DFT results

- Ti2Se (space group P6_3/mmc): DFT-LDA DOS within ~0.2 eV of E_F 0.579 states/eV per atom
- Sc3IrIn2Al3 (space group P-62m): r2SCAN meta-GGA DOS within ~0.2 eV of E_F 0.360 states/eV per atom
- YLaCd (space group Cmcm): r2SCAN meta-GGA DOS within ~0.2 eV of E_F 0.856 states/eV per atom
- CoNi5 (space group P-62m), on the lattice of CoPd5: HSE03 (remark: doubtful: the run may have ended in a false, metastable or unconverged electronic or spin state) DOS within ~0.2 eV of E_F 0.501 states/eV per atom, spin polarization around the Fermi energy -47.72 %, max. atomic spin moment m_s 2.221 Bohr magnetons
- GaTa4GeC2 (space group P-6m2): HSE06 hybrid DFT DOS within ~0.2 eV of E_F 0.302 states/eV per atom
- In2V2N (space group R-3m): r2SCAN meta-GGA (remark: doubtful: two programs disagree under PBEsol) DOS within ~0.2 eV of E_F 0.653 states/eV per atom, orientationally averaged unscreened plasma frequency 3.714 eV, intraband plasma energy for polarisation parallel to the basal plane 4.176 eV, unscreened plasma frequency along c 2.551 eV, (ρλ)_avg over directions 14.32 10⁻¹⁶ Ω m², ρλ figure of merit for basal-plane transport 11.61 10⁻¹⁶ Ω m²
- IrNbTaHf (space group F-43m): WC DOS within ~0.2 eV of E_F 0.799 states/eV per atom, avg. Fermi velocity v_F 3.524 10⁵ m/s
- Zn2AgAu2Sr (space group P-3m1): mBEEF DOS within ~0.2 eV of E_F 0.345 states/eV per atom
- Mn3VNb2 (space group P4/mmm), (110)-plane biaxial strain: +3%: HSE06 hybrid DFT DOS within ~0.2 eV of E_F 0.226 states/eV per atom, total energy per atom referenced to zero strain 31.57 meV/atom, average in-plane stress (tensile positive) 11.90 GPa
- AlPt6Mg (space group P4/mmm): DFT-LDA DOS within ~0.2 eV of E_F 0.675 states/eV per atom
- Rh2Ta (space group Cmcm), -3.6% equibiaxial strain in (010), other strain components zero: DFT-LDA DOS within ~0.2 eV of E_F 0.623 states/eV per atom, total energy per atom referenced to zero strain 86.00 meV/atom, average in-plane stress (tensile positive) -28.89 GPa
- rock-salt zirconium nitride, (110)-plane biaxial strain: +0.8%: r²SCAN+SOC DOS within ~0.2 eV of E_F 0.325 states/eV per atom, avg. Fermi velocity v_F 10.27 10⁵ m/s, orientationally averaged unscreened plasma frequency 8.775 eV, (ρλ)_avg over directions 6.819 10⁻¹⁶ Ω m² [experiment: ZrN (Fm-3m): plasma energy 8.07 eV (at room temperature, by spectroscopic ellipsometry, on an epitaxial film)]
- In4CuNi (space group P4/mmm), at 1.5 gigapascals: DFT-LDA DOS within ~0.2 eV of E_F 0.354 states/eV per atom
- Ti3SSe3Te2 (space group P3m1): r²SCAN+D3(BJ) DOS within ~0.2 eV of E_F 0.340 states/eV per atom
- Cu6AuGe (space group P-6m2): DFT-LDA DOS within ~0.2 eV of E_F 0.331 states/eV per atom
- L12-ordered CoNi3: HSE06 hybrid DFT DOS within ~0.2 eV of E_F 0.750 states/eV per atom, spin polarization around the Fermi energy -75.62 %, max. atomic spin moment m_s 2.135 Bohr magnetons [experiment: CoNi3 (Fm-3m): ordered moment 1.9 μB (for Co, neutron diffraction)]
- Sn9Si (space group R3m), +2% biaxial strain in the (0001) plane: MGGAC DOS within ~0.2 eV of E_F 0.042 states/eV per atom
- Al2Sr (space group I4_1/amd), lattice fixed to that of SrZn2: r²SCAN+SOC DOS within ~0.2 eV of E_F 0.633 states/eV per atom
- Ga3AgBa (space group I4mm): WC DOS within ~0.2 eV of E_F 0.421 states/eV per atom
- AgCoHf4 (space group P4/mmm): r²SCAN+rVV10 DOS within ~0.2 eV of E_F 0.577 states/eV per atom, spin polarization around the Fermi energy -2.30 %, max. atomic spin moment m_s 1.377 Bohr magnetons
- CuGePS (space group R3m), +1.12% [1-100]/[11-20] shear strain: r2SCAN meta-GGA DOS within ~0.2 eV of E_F 0.041 states/eV per atom, total energy per atom referenced to zero strain 0.325 meV/atom, shear stress τ 0.491 GPa
- Mn5SbTe2 (space group I4/mmm): rVV10 DOS within ~0.2 eV of E_F 0.481 states/eV per atom, spin polarization around the Fermi energy -53.63 %, VRH shear modulus G 32.94 GPa, Young's modulus (Voigt–Reuss–Hill average) 82.67 GPa, C11 132.1 GPa, C12 64.91 GPa
- PdRhTi4 (space group P4/mmm): r2SCAN meta-GGA DOS within ~0.2 eV of E_F 0.619 states/eV per atom, orientationally averaged unscreened plasma frequency 3.827 eV, intraband plasma energy for polarisation parallel to the basal plane 4.214 eV, unscreened plasma frequency along c 2.903 eV, (ρλ)_avg over directions 13.52 10⁻¹⁶ Ω m², ρλ figure of merit for basal-plane transport 11.11 10⁻¹⁶ Ω m²
- ZnCaSi (space group P6_3/mmc): DFT-LDA DOS within ~0.2 eV of E_F 0.201 states/eV per atom